First-principles data

According to HSE06+D3, cubic double perovskite Ba₂YTaO₆ has a unit-cell parameter a of 8.374 Å. In experiments on Ba2YTaO6 (Fm-3m), a = 8.435 Å (diffraction).